## In5Al2P4As3 (R3m), +2.4% biaxial strain in the (0001) plane
PET-OMAD-S+D3(BJ) (machine-learned potential) results
V/N: 25.1 Å³ per atom

## Sc6SiGeC2 (Fm-3m)
TPSS results
V/N: 17.4 Å³ per atom

## Ta2YLaO8 (P2), under biaxial strain of +2.4% in the (001) plane
DFT-PBEsol results
remark: without LO-TO splitting
highest Γ-point phonon frequency: 770 1/cm

## Li2PtCa (P4/mmm)
MACE-MPA-0 (machine-learned potential) results
frequency of the lowest Γ-point optical mode (negative values denote imaginary frequencies): -57.51 1/cm

## Pt2Mn (Immm), cell parameters taken from VPt2
DFT-HSE06 results
magnetic moment per atom: 1.47 Bohr magnetons per atom

## Zr2CN (P63/mmc), cell parameters taken from Nb2CN
DFT-r2SCAN results
nearest-neighbor distance averaged over all atoms: 2.223 angstrom
Zr-site bond length averaged over the 6 nearest neighbours: 2.239 angstrom

## Cd2Ca2Sr2As2SbP (Cm)
DFT-r2SCAN results
electron band mass: 0.15 m0

## Ga2SiS (I-42d)
DFT (LDA) results
remark: doubtful: it includes the strain energy of another functional's geometry
E_f: -0.30 eV/atom

## hexagonal diamond elemental silicon (P63/mmc), uniaxial strain ε = +1% along [0001]
PET-MAD-S 1.6 (machine-learned potential) results
V/N: 20.4 Å³ per atom
experimental value: unstrained Si (Fd-3m): volume = 20.02 Å³/atom (298 K, diffraction)

## Pd2PtTi (P4/mmm), cell parameters taken from HfPtPd2
vdW-DF2 results
frequency of the lowest Γ-point optical mode (negative values denote imaginary frequencies): 48.72 1/cm

## NiPdGeSi (Pmn21)
DFT (LDA) results
calculated E_gap: 0.00 eV

## MgHgSi2P4 (I-4)
DFT-r2SCAN results
elastic stiffness c33: 108.8 GPa
elastic stiffness c44: 56.74 GPa
VRH Poisson's ratio: 0.284
polycrystalline longitudinal sound velocity: 5.881 km/s
polycrystalline shear wave velocity: 3.232 km/s
Debye temperature derived from elastic moduli: 389.1 K

## YSc2InN4 (Pmm2), -1% biaxial strain in the (010) plane
DFT-HSE06 results
calculated lowest direct bandgap: 1.839 eV

## Fe4HfMg (F-43m)
DFT-PBEsol results
E_f: -0.18 eV/atom

## InNbO4 (indium orthoniobate) (F-43m)
DD-RSH-CAM results
calculated E_gap: 8.88 eV

## AlGa4P4As (Imm2)
DFT-PBEsol results
remark: without LO-TO splitting
highest Γ-point phonon frequency: 447 1/cm

## MgIn2O4 (magnesium indate) (Cmcm)
DFT-PBEsol results
calculated E_gap: 1.38 eV

## TaNiCoCu3 (R3m)
MACE-MPA-0 (machine-learned potential) results
E_f: 0.03 eV/atom

## MgFrI3 (P63/mmc)
optB88-vdW results
mh* (harmonic average over directions): 0.938 m0

## PdPtNi2 (P4/mmm)
SOGGA results
frequency of the lowest Γ-point optical mode (negative values denote imaginary frequencies): 136.6 1/cm

## Pb2ScNbO6 (PSN) (Fm-3m), cell parameters taken from Pb2AlNbO6
DFT-r2SCAN results
nearest-neighbor distance averaged over all atoms: 2.105 angstrom
Sc-site bond length averaged over the 6 nearest neighbours: 1.994 angstrom

## ZnHgCdS3 (Pmm2)
PET-OMat-S (machine-learned potential) results
remark: without LO-TO splitting
highest Γ-point phonon frequency: 297 1/cm

## BiRbSe2 (R-3m)
vdW-DF2 results
V/N: 35.7 Å³ per atom

## TiRh2NiB (P4/mmm)
DFT (LDA) results
calculated E_gap: 0.00 eV

## Sc7YSr4O16 (Pm), pressure: 2 GPa
DFT-r2SCAN results
V/N: 12.6 Å³ per atom

## Bi2Ba3Se6 (R-3m)
rVV10 results
elastic stiffness c13: 29.80 GPa
elastic stiffness c33: 53.91 GPa
elastic stiffness c44: 29.46 GPa
VRH Poisson's ratio: 0.277

## Cd2Zn4S2TeSe3 (C2)
DFT-PBEsol results
remark: doubtful
static dielectric constant κ: 10.8

## Tl2AsF5 (I4mm)
DD-PBE0 results
calculated E_gap: 6.30 eV

## Zn3Au2 (R-3m)
vdW-DF-C09 results
average DOS within approximately ±0.2 eV of the Fermi level: 0.205 states/eV per atom

## Ge5Si (I-4m2), under biaxial strain of -0.8% in the (001) plane
DFT-r2SCAN results
strain energy: 1.585 meV/atom
mean in-plane stress (negative in compression): -1.154 GPa

## CdLa (Cmcm)
DFT-HSE06 results
remark: without LO-TO splitting
highest Γ-point phonon frequency: 135 1/cm

## ScTlF6 (R-3)
GLLB-SC results
calculated E_gap: 7.06 eV